Calculated properties

ordered Sn0.1Si0.3Ge0.6 (Cm, No. 8) by PBEsol (remark: without LO-TO splitting) => highest phonon wavenumber at q = 0 (without LO–TO splitting) 392 cm⁻¹
ordered Mg0.5Cd0.5Mn2Te3 (P3m1, No. 156), in the MgCdZn4Te6 lattice by r²SCAN => lowest optical phonon frequency at Γ (imaginary shown as negative) 16.59 cm⁻¹
NiVF6 (R-3), on the lattice of NiWF6 by r²SCAN => magnetization M 0.38 μ_B/atom
AgBaBiSr (F-43m, No. 216), biaxial ε∥ = +4.5%, (111) plane by HSE06 => lattice parameter a 8.444 angstrom, ρ_calc 5.996 g/cm3, average nearest-neighbor distance 3.463 angstrom, shortest Ag–X distance (X in the first shell) 3.428 angstrom, maximum first-shell bond length around silver 3.730 angstrom, out-of-plane strain normal to (111) -2.530 %
CuPt2Zn (Pmmm, No. 47) by PBEsol => lowest optical phonon frequency at Γ (imaginary shown as negative) 83.54 cm⁻¹, λep 0.168, electronic MFP λe (T = 300 K) 24.52 nm
C5N4 (R3c, No. 161), under 0.5 GPa pressure by MACE-MPA-0+D3(BJ) (machine-learned potential) (remark: without LO-TO splitting) => highest phonon wavenumber at q = 0 (without LO–TO splitting) 2289 cm⁻¹
Ta2W2MoN5 (P3m1) by LDA => E_form -0.96 eV atom⁻¹
delafossite silver aluminate (R-3m, No. 166) by PET-OMAD-S (machine-learned potential) => bulk modulus B 165 GPa
Ge6MoSi5 (P3m1, No. 156) by MACE-MPA-0 (machine-learned potential) => lowest optical phonon frequency at Γ (imaginary shown as negative) 12.84 cm⁻¹
C2O6SrZn (R-3, No. 148), biaxial ε∥ = +0.75%, (10-10) plane by PBEsol => static k value 11.9
ordered ZnSe0.5S0.5 (P-4m2, No. 115) by WC => energy of mixing ΔE_mix (reference states: ZnS and ZnSe, both in space group F-43m) 10.39 meV/atom
N2Sn (Pa-3, No. 205) by r²SCAN => ρ_calc 7.384 g/cm3, average nearest-neighbor distance 1.725 angstrom, lattice parameter a 5.091 angstrom, mean bond length between the Sn site and its 6 nearest neighbours 2.202 angstrom [expt.: a = 5.068 Å]
TiCrRu5Ir (Amm2), at 12 GPa by TM => V/N 13.1 A^3/atom
ordered Zn0.5Cd0.5Se0.25S0.75 (P1, No. 1) by SevenNet-0 (machine-learned potential) => V/N 23.2 A^3/atom
AgPdSc (I4mm, No. 107) by PBEsol => mean ρ0 × λ over crystal directions 11.72 10⁻¹⁶ Ω m², basal-plane resistivity scaling figure of merit (ρ0λ) 12.38 10⁻¹⁶ Ω m², ρ0λ along c 10.59 10⁻¹⁶ Ω m², Poisson's ratio from the Hill-averaged bulk and shear moduli 0.360
AlCaGaS2Se2 (P2_1, No. 4) by HSE06 => E_form -1.27 eV atom⁻¹